Simulation summary

## HfTaNbC<sub>3</sub> [No. 44]
PET-MAD-S 1.6 (machine-learned potential) results
mean atomic volume: 12 Å³/atom

## B11 TiCu
PET-MAD-S 1.6 (machine-learned potential) results
mean atomic volume: 14 Å³/atom
observed: volume = 14.22 Å³/atom (diffraction)

## Si<sub>5</sub>C<sub>4</sub>Ge [No. 82]
PET-OMat-S+D3(BJ) (machine-learned potential) results
mean atomic volume: 12 Å³/atom

## PtRu<sub>2</sub>GaAl<sub>2</sub> [No. 65]
PET-OMat-S (machine-learned potential) results
mean atomic volume: 14 Å³/atom

## CsKCl<sub>2</sub> [No. 63]
PET-MAD-S 1.6 (machine-learned potential) results
mean atomic volume: 36 Å³/atom

## CaIn [I4/mmm]
PET-OMat-S (machine-learned potential) results
mean atomic volume: 29 Å³/atom

## tellurobismuthite (dibismuth tritelluride)
PET-OMat-S+D3(BJ) (machine-learned potential) results
mean atomic volume: 34 Å³/atom
observed: volume = 33.87 Å³/atom (diffraction)

## Ir<sub>2</sub>GeSi [No. 25]
SevenNet-0 (machine-learned potential) results
mean atomic volume: 15 Å³/atom

## TiTaRu<sub>2</sub> [No. 51]
DFT (PBE) results
mean atomic volume: 15 Å³/atom

## AgCuIn<sub>4</sub> [No. 97]
DFT (PBE) results
mean atomic volume: 22 Å³/atom

## Mg<sub>3</sub>WO<sub>6</sub> [No. 14]
MACE-MPA-0 (machine-learned potential) results
mean atomic volume: 11 Å³/atom

## NiPdGe<sub>2</sub> [No. 31]
PET-OMat-S (machine-learned potential) results
mean atomic volume: 15 Å³/atom